Computed values

We ran SevenNet-l3i5 (machine-learned potential) on a Ti dopant on a Sc site in ScTaB$_{4}$ in Pmmm (1 in every 4 substituted) and found that its energy of substitution is -0.17 eV.

We ran DFT (PBEsol) on a B dopant on a N site in Sr$_{2}$N in R$\bar{3}$m (8.33% B substitution) and found that its unit cell dimension a is 3.836 Å, its lattice parameter c is 20.68 Å, its mean distance between the dopant and its 6 nearest neighbours is 2.752 Å and its atomic volume change ΔΩ/Ω$_{0}$ is 1.925 %.

When a Sb dopant on a Sn site (site 4 of 4) in ordered SnS$_{1.75}$Se$_{0.25}$ in Pm (1 in every 8 substituted) is calculated with r2SCAN+D3(BJ), the unit cell dimension a is 6.383 Å, the lattice parameter b is 3.692 Å, the lattice parameter c is 11.97 Å, the mean distance between the dopant and its 6 nearest neighbours is 2.647 Å and the atomic volume change ΔΩ/Ω$_{0}$ is 0.439 %.

When a (010)-oriented surface of AgTlSe in Pnma (9.2-Å-thick slab) is calculated with DFT (r2SCAN), the average nearest-neighbor distance ⟨d$_{NN}$⟩ is 2.753 Å, the film thickness measured between the outermost atomic centers is 7.450 Å and the min. internuclear distance is 2.495 Å.

When a Sn dopant on an As site in SrAuAs in Cmcm (+3% biaxial strain in the (10$\bar{1}$0) plane (indexed on the ordered cell), 1 in 8) is calculated with r2SCAN+D3(BJ) (remark: doubtful: it includes the strain energy of another functional's geometry), the energy of substitution is 0.72 eV.

When a neutral In vacancy in CuAu-ordered InGaSb2 in P-4m2 (32-atom cell, from the pure elements) is calculated with DFT (PBE), the formation energy is 2.15 eV.

We ran PET-OMAD-S (machine-learned potential) on PtPdSi$_{2}$ in Pmn2$_{1}$ and found that its volume per atom is 14.7 Å3/atom.

We ran DFT (PBE) on rock-salt LaP in Fm$\bar{3}$m and found that its volume per atom is 27.7 Å3/atom. In experiments on it, the volume is 27.18 Å³/atom (diffraction).

When ordered CsYHgSe$_{1.5}$S$_{1.5}$ in Cm is calculated with MS2 (remark: doubtful: it includes the strain energy of another functional's geometry), the formation energy referenced to the Cmcm phases of CsYHgSe$_{3}$ and CsYHgS$_{3}$ is 5.521 meV/atom.

When a (100)-oriented film of VO$_{2}$ (thickness: approx. 11 Å) is calculated with DFT (r2SCAN), the electron work function is 6.00 eV.

We ran DFT (r2SCAN) on Sn substituting for Mn in InMnO3 in P63/mmc (25% Sn) (remark: not the ground state; doubtful) and found that its density of states within about 0.4 eV of the Fermi energy is 0.105 states/eV per atom and its near-E$_{F}$ spin polarization is 73.26 %.

When Ge5Si3C2 in Cm is calculated with DFT (PBE) (remark: doubtful), the density of states within about 0.2 eV of the Fermi energy is 0.057 states/eV per atom.

When NiCrO$_{4}$ in C2/m is calculated with PBE+D3(BJ), the density of states within about 0.2 eV of the Fermi energy is 0.435 states/eV per atom, the near-E$_{F}$ spin polarization is 95.17 % and the largest atomic spin magnetic moment is 1.879 μ_B.

We ran DFT (PBEsol) on Nb substituting for Zr in ZrTi2Ga4 in I4/mmm (1 in 4) and found that its density of states within about 0.4 eV of the Fermi energy is 0.637 states/eV per atom.

We ran HSE06@PBE on a neutral Hf-site vacancy (site 1 of 2) in Hf$_{3}$SnS$_{8}$ in P$\bar{3}$m1 (simulation box of 36 atoms) and found that its calculated width of the largest electronic gap close to E$_{F}$ is 1.703 eV and its calculated gap between the highest occupied and lowest unoccupied levels is 1.703 eV.

We ran DFT (PBEsol) on Fe$_{3}$Ni in Cmmm and found that its net spin moment is 1.98 μ_B/atom.